compound	space group	system	theory	remark	result	measured
BeMn3Te4	P-4m2, #115	-	SevenNet-l3i5 (machine-learned potential)	-	mean atomic volume 29.7 Å^3/atom	-
NbPt	R-3m, #166	-	vdW-DF-cx	doubtful	average Fermi velocity 5.796 10⁵ m/s	-
WInO4	P-3m1, #164	(10-10)-plane biaxial strain: -3%	r2SCAN	-	calculated smallest valence-to-conduction band gap at the same k-point 3.551 eV	-
C22H12S2	P1, #1	-	HSE06+D3(BJ)	-	calculated E_gap 1.79 eV	-
Ta3Mo5	Imm2	-	HSE12s	-	calculated E_gap 0.00 eV	-
orthorhombic perovskite KNbO3	-	+1.5% [001]/[100] shear strain	HSE06	doubtful: the cells may differ in a second way, such as a distortion that only some of them made, so their differences needn't come from the stated change	average electron effective mass 0.56 m_0	-
C12H36Cl12O6S6Tc3	P-1, #2	under 3 GPa	HSE06	-	largest atomic spin magnetic moment 2.267 Bohr magnetons	-
Mn2As2O7	C2/m	spins alternating (100) planes	PBEsol	-	calculated E_gap 0.29 eV	-
ordered GaSe0.75S0.25	P3m1, #156	-	r2SCAN+rVV10	doubtful: it includes the strain energy of another functional's geometry	formation energy -0.70 eV atom⁻¹	-
AgC6F5	Cmcm, #63	-	optPBE-vdW	-	direction-averaged hole mass m_h (harmonic mean) 1.075 m_0	-
V5MoRu4	P4/mmm, #123	-	optPBE-vdW	-	electronic density of states near the Fermi level (within about 0.2 eV) 1.316 states/eV per atom	-
ScTiPd	P-62m, #189	-	PET-OMat-S (machine-learned potential)	-	formation energy -0.48 eV atom⁻¹	-
FeSn2	I4/mcm	-	PBEsol	-	mean atomic volume 18.1 Å^3/atom	volume = 18.97 Å³/atom (diffraction)
NiAl2	Fm-3m	on the lattice of NiSi2	PBEsol	without LO-TO splitting	maximum zone-center phonon frequency (no LO-TO splitting) 391 cm-1	-
khatyrkite (Al2Cu)	-	(100) biaxial strain, ε_∥ = +2.4%, ε_⊥ = 0	SevenNet-0 (machine-learned potential)	-	E(ε) − E(0) 9.154 meV atom⁻¹; mean in-plane stress σ_∥ (positive = tensile) 3.865 GPa	-
Ti5Pb	Cmmm, #65	(001)-plane biaxial strain: +1%	OFR2	-	calculated E_gap 0.00 eV	-